Calculated properties

crystal	symmetry	system	theory	remark	computed band gap [eV]	experiment
rutile SnO₂	-	(001) surface, 6.5 Å film	HSEsol	-	2.2	SnO2 (P42/mnm): band gap = 3.7 eV (n-type)
ScPt3	-	(111) film, about 9 Å thick, with Zn for the outermost Sc	LDA	-	0.0	-
SnSiO₄	No. 5	(100) surface, 9.9 Å film	PBE	doubtful: the gap is so narrow that the bands may be crossed or inverted	0.0	-
Al₂SeS	No. 160	two-dimensional structure, 4 layers	LDA	-	1.3	-
Sc₃In₂GaN₆	No. 12	-	PBE	-	0.4	-
Al₅In₃O₁₂	No. 1	-	PBEsol	-	2.9	-
BiSb₃Te₃Se₃	-	two-dimensional structure	r2SCAN	-	0.5	-
WS₂	No. 194	two-dimensional structure, 4 layers	rev-vdW-DF2	-	1.0	WS2 (P63/mmc): band gap = 2.38 eV (nanostructure, 1 layer, 300 K, scanning tunnelling spectroscopy)
layered hexagonal AlN	-	-	HSE06	-	4.5	AlN (wurtzite, P63mc): band gap = 6.2 eV (300 K, direct)
Pb₃Se₂Te	No. 15	-	AM05	-	0.5	-
Hf2ZrS6	C2/m	-	HSE06@PBE	-	1.7	-
antifluorite Li₂Se	-	(111) surface, 6.9 Å film	PBEsol	-	3.2	-
WP	No. 109	(110) surface, 3.4 Å film	WC	-	0.0	bulk WP (Pnma): band gap = 0 eV (a metal, no gap)
Bi₂S₃	No. 12	-	r2SCAN+D4	-	0.8	Bi2S3 (Pnma): band gap = 1.3 eV (direct)
Si₃Ge	No. 115	-	HSEsol	-	0.8	-
InGaSe₂	No. 160	-	optB88-vdW	-	0.3	-
TiWO₅	No. 31	(100) surface, 9.5 Å film	r2SCAN	-	1.5	-
Ta3CN2	Imm2	(010) surface, 9.0 Å film	PBE	-	0.0	-
VRuCoNiSi8	Cm	-	PBE	-	0.0	-
AlBSb₂	No. 115	-	HSE06	-	0.6	-
LaPd₂Pt₃	No. 65	-	PBEsol	-	0.0	-
periclase (MgO)	-	(110) surface, 14.9 Å film	LDA	-	2.0	bulk MgO (rocksalt, Fm-3m): band gap = 7.5 eV (approximate value)
Rb₂CaH₄	-	(001)-oriented film, about 15 Å thick, with F for the outermost H	PBEsol	-	3.0	-
BN	No. 42	two-dimensional structure, 5 layers	LDA	-	4.2	BN (hexagonal, P63/mmc): band gap = 5.9 eV (monolayer, 298 K, approximate value)